Computed values

With MEAM (force field), we obtain for Mn5Co (Pmmm) a volume of 12.2 Å³ per atom.
Calculations on ScTiPbN (P6_3mc, hexagonal) with r2SCAN yield a density of states within about 0.4 eV of the Fermi level of 0.533 states/eV per atom.
Calculations on CdSn4Se5 (I4/m) (+1.5% biaxial strain in the (001) plane) with rMS-RPBEl (remark: doubtful: the cells may differ in a second way, such as a distortion that only some of them made, so their differences needn't come from the stated change) yield an energy relative to the unstrained cell of 4.235 meV/atom and a mean in-plane stress, positive in tension of 1.718 GPa.
Calculations on NTe (Cmcm) (started as Cmcm) with SCAN+rVV10 yield a theoretical band gap of 0.00 eV.
With PBEsol, we obtain for Ag4SeF2 (P2_1/m, monoclinic) a volume of 16.9 Å³ per atom.
Calculations on Co4Al3Si (P4/mmm) (at 10 GPa) with LDA yield a net magnetic moment of 0.00 μB per atom.
Calculations on CsHTe (P2_1/m, monoclinic) with PET-OMat-S (machine-learned potential) yield a volume of 42.0 Å³ per atom.
Calculations on Ti4MnMoNi2 (P4/mmm, tetragonal) with HSE06 (remark: without LO-TO splitting) yield a highest zone-center phonon frequency of 355 cm⁻¹.
With rev-vdW-DF2, we obtain for GeO (P4/nmm, tetragonal) a median energy of the optical transitions of 4.835 eV.
Calculations on La2Ni4InSi3 (P-4m2, tetragonal) ([100] axis strained uniaxially by -3%) with PBEsol yield a density of states within about 0.2 eV of the Fermi level of 0.710 states/eV per atom, an energy relative to the unstrained cell of 5.732 meV/atom and a uniaxial stress, positive in tension of -3.352 GPa.
With r2SCAN, we obtain for Ru13Ir3 (P4/mmm, tetragonal) a density of states within about 0.4 eV of the Fermi level of 0.982 states/eV per atom, a spin polarisation near the Fermi level of -8.75 % and a largest spin moment on one atom of 0.985 μB.
Calculations on KNaCdSnS4 (I-4, tetragonal) ([100]–[001] shear strain: +0.75%) with PET-OMat-S (machine-learned potential) yield an energy relative to the unstrained cell of 0.065 meV/atom and a shear stress of 0.099 GPa.
Calculations on K4AuI2Cl (Imma, orthorhombic) with HSE06 yield a volume of 40.8 Å³ per atom.
With PBEsol, we obtain for AgAu3Hg4S4 (P-1, triclinic) (ε_biax = -1.5% in the (100) plane) an energy relative to the unstrained cell of 2.238 meV/atom and a mean in-plane stress, positive in tension of -0.975 GPa.
Calculations on Sc4AgNi2Mg (R-3m, rhombohedral) with HSE06 yield a formation energy of -0.24 eV per atom.
With MACE-MPA-0 (machine-learned potential), we obtain for Ag5Zn3 (Cmmm) a shear modulus (Hill average) of 20.42 GPa, a Young's modulus (Hill average) of 56.36 GPa, a Poisson's ratio (Hill average) of 0.380, a longitudinal speed of sound in a polycrystal of 3.395 km/s, a transverse speed of sound in a polycrystal of 1.494 km/s and an elastic Debye temperature of 196.5 K.
Calculations on TaCoP (Pnma, orthorhombic) with BEEF-vdW yield a density of states within about 0.4 eV of the Fermi level of 0.675 states/eV per atom.
Calculations on post-perovskite CaPtO3 ([100]–[010] shear strain: +0.75%) with PBEsol yield a theoretical smallest direct gap of 1.282 eV.
Calculations on CN (Pnnm, orthorhombic) (under 8 GPa) with rSCAN (remark: doubtful: the k-points may have missed a band edge, or a crossing of bands) yield a mean electron effective mass of 0.95 electron masses.
Calculations on Fe7Ni2 (P-3m1, trigonal) with PBEsol yield a lattice constant a of 3.981 Å, a lattice constant c of 7.274 Å, a density of 8.456 g/cm³, a mean distance to the nearest neighbour of 2.418 Å, a shortest distance from Ni to its first shell of neighbours of 2.423 Å and a longest distance from Ni to its first shell of neighbours of 2.441 Å.
With HSE06, we obtain for 1:2 ordered perovskite Ba3MgTa2O9 (under 3 GPa) a volume of 13.4 Å³ per atom. Experimentally, Ba3MgTa2O9 (P-3m1) at ambient pressure has a volume of 13.65 Å³/atom (diffraction).
With HSE06+D3, we obtain for TiPt2S2Se4 (Cm, monoclinic) ([100]–[010] shear strain: +4.5%) a mean distance to the nearest neighbour of 2.413 Å, a shortest distance from S to its first shell of neighbours of 2.359 Å and a longest distance from S to its first shell of neighbours of 2.529 Å.
Calculations on BaCuF6 (R-3m, rhombohedral) with PBEsol yield a volume of 13.7 Å³ per atom.
With LDA, we obtain for Ru (Im-3m) a density of states within about 0.2 eV of the Fermi level of 1.955 states/eV per atom and a mean Fermi velocity of 3.691 10⁵ m/s.
Calculations on NbV2S2Se4 (P3m1) (spins alternating (11-20) planes) with rev-vdW-DF2 (remark: doubtful) yield a net magnetic moment of 0.00 μB per atom.
Calculations on MnGa2SbO8 (Cmmm, orthorhombic) (under 10 GPa) with HSE06 yield a volume of 9.8 Å³ per atom.
With HSE06, we obtain for K2NiH4 (I4/mmm, tetragonal) a theoretical band gap of 0.00 eV.
With B3PW91, we obtain for B4BiAsSb2 (Amm2, orthorhombic) a theoretical band gap of 1.62 eV.
With PBEsol, we obtain for Pb3CdS4 (R-3m, rhombohedral) (remark: without LO-TO splitting) a highest zone-center phonon frequency of 242 cm⁻¹.
With PET-OMat-S (machine-learned potential), we obtain for La2Ru3CoIn4 (P-4m2, tetragonal) (remark: without LO-TO splitting) a highest zone-center phonon frequency of 246 cm⁻¹.
With LAK, we obtain for AgIn3Sb2Se2 (P-4m2, tetragonal) (remark: doubtful: the gap is so narrow that the bands may be crossed or inverted) a theoretical smallest direct gap of 0.066 eV.
With rev-vdW-DF2, we obtain for Tl2SnF2Cl4 (C2/m, monoclinic) (ε_biax = -1% in the (001) plane) a hole mass (harmonic mean over directions) of 0.797 m_e, an energy relative to the unstrained cell of 0.506 meV/atom and a mean in-plane stress, positive in tension of -0.193 GPa.